HfNb2N (P4/nmm), +1% biaxial strain in the (001) plane | HSE06 | V/N: 15.2 Å³ per atom
Cd4LaY (F-43m) | HSE06 | V/N: 25.4 Å³ per atom
CrHf4N4TiZr2 (Imm2) | r2SCAN | V/N: 14.6 Å³ per atom
GeO4Ti (Cc), under biaxial strain of -1% in the (100) plane | HSE06 | V/N: 21.1 Å³ per atom
Al2O4Sr (P21/m) | HSE06 | V/N: 11.1 Å³ per atom [observed: Al2O4Sr (P21): volume = 13.71 Å³/atom (diffraction)]
C5Mo2Si3 (R3m), under biaxial strain of +1% in the (0001) plane | SOGGA | V/N: 11.3 Å³ per atom
NaLuO2 (I41/amd) | r2SCAN | V/N: 12.8 Å³ per atom
AlGaMgS2SeTe (P1) | HSE06 | V/N: 25.5 Å³ per atom
LaPZn5 (P4/mmm) | BEEF-vdW | V/N: 21.2 Å³ per atom
NaO2RbZn (I4mm) | r2SCAN | V/N: 19.7 Å³ per atom
TaNb2SiC4 (P3m1), at 4.5 GPa | PET-OMat-S (machine-learned potential) | V/N: 13.1 Å³ per atom
H2HfSe (Pmn21) | r²SCAN+SOC | V/N: 12.0 Å³ per atom